V2(PO4)3 (P21/c): calculated and measured properties

Volume
- calculated, r2SCAN+U: 12.01 Å³/atom
- measured: 12.20 Å³/atom (diffraction)